- BaCaBiBr (barium calcium bismuth bromide) (R-3m, No. 166), (10-11) surface plane, 9.0 Å film: HSE06 hybrid DFT calculated band gap E_g 2.05 eV
- TlNO2 (P3121, No. 152), (10-10) surface plane, 11.1 Å film: HSE12s calculated band gap E_g 3.48 eV
- Al3GaP2Sb2 (Cm, No. 8), (010) surface plane, 10.3 Å film: HISS calculated band gap E_g 1.59 eV
- Mg4Sn3 (Immm), (100) surface, 4.9 Å film: HSE06 hybrid DFT calculated band gap E_g 0.00 eV
- Ba4PI5 (C2/m, No. 12): r2SCAN+rVV10 calculated band gap E_g 2.01 eV
- Bi2Se2Te (C2/m, No. 12): rev-vdW-DF2 calculated band gap E_g 0.53 eV; vs measured: Bi2Se2Te (alloy, R-3m): band gap = 0.25 eV (ARPES at 10-80 K)
- VY2AsO8 (I-4, No. 82): AM05 calculated band gap E_g 3.02 eV
- Zr2VSe6 (zirconium vanadium selenide) (R-3, No. 148): PBEsol+DMFT calculated band gap E_g 0.00 eV